Simulation summary

At the DFT-r2SCAN level, AlPd$_{3}$ (space group No. 221) (remark: without LO-TO splitting) shows a highest phonon wavenumber at q = 0 (without LO–TO splitting) of 232 1/cm.
At the PET-MAD-S 1.6 (machine-learned potential) level, ScZr$_{4}$Cd (space group No. 65) (remark: without LO-TO splitting) shows a highest phonon wavenumber at q = 0 (without LO–TO splitting) of 191 1/cm.
According to PET-MAD-S 1.6 (machine-learned potential), CaMgZnAl (space group F-43m) (remark: without LO-TO splitting) has a highest phonon wavenumber at q = 0 (without LO–TO splitting) of 250 1/cm.
According to DFT-HSE06, Zr$_{2}$Mo$_{3}$Ir (space group No. 166) (remark: without LO-TO splitting) has a highest phonon wavenumber at q = 0 (without LO–TO splitting) of 299 1/cm.
At the DFT-r2SCAN level, Mg2V3O8 (space group P63mc) (remark: doubtful: the cells may differ in a second way, such as a distortion that only some of them made, so their differences needn't come from the stated change; without LO-TO splitting) shows a highest phonon wavenumber at q = 0 (without LO–TO splitting) of 784 1/cm.
At the DFT-PBEsol level, ScNi$_{4}$Zn (space group No. 216) (remark: without LO-TO splitting) shows a highest phonon wavenumber at q = 0 (without LO–TO splitting) of 395 1/cm.
According to SevenNet-0 (machine-learned potential), NaLaVO$_{4}$ (space group No. 129) (-2.25% uniaxial strain along [001]) (remark: not the ground state; without LO-TO splitting) has a highest phonon wavenumber at q = 0 (without LO–TO splitting) of 883 1/cm.
When COS (R3m) is measured, the highest zone-centre phonon is 2004 cm⁻¹ (film, 65 K, infrared transmission at normal incidence). According to rev-vdW-DF2, COS (space group No. 160) (remark: without LO-TO splitting) has a highest phonon wavenumber at q = 0 (without LO–TO splitting) of 2000 1/cm.
According to PET-MAD-S 1.6 (machine-learned potential), A15 V$_{3}$Au (space group No. 223) (+1.6% biaxial strain in the (110) plane) (remark: without LO-TO splitting) has a highest phonon wavenumber at q = 0 (without LO–TO splitting) of 241 1/cm.
At the DFT-PBEsol level, Hf$_{6}$MoWCo$_{4}$ (space group No. 139) (on the lattice of Al6MoWCo4) (remark: without LO-TO splitting) shows a highest phonon wavenumber at q = 0 (without LO–TO splitting) of 304 1/cm.
At the PET-OMat-S (machine-learned potential) level, MoAu$_{3}$ (space group No. 194) (remark: without LO-TO splitting) shows a highest phonon wavenumber at q = 0 (without LO–TO splitting) of 175 1/cm.
At the DFT-PBEsol level, V$_{6}$PtMg (space group No. 200) (remark: without LO-TO splitting) shows a highest phonon wavenumber at q = 0 (without LO–TO splitting) of 380 1/cm.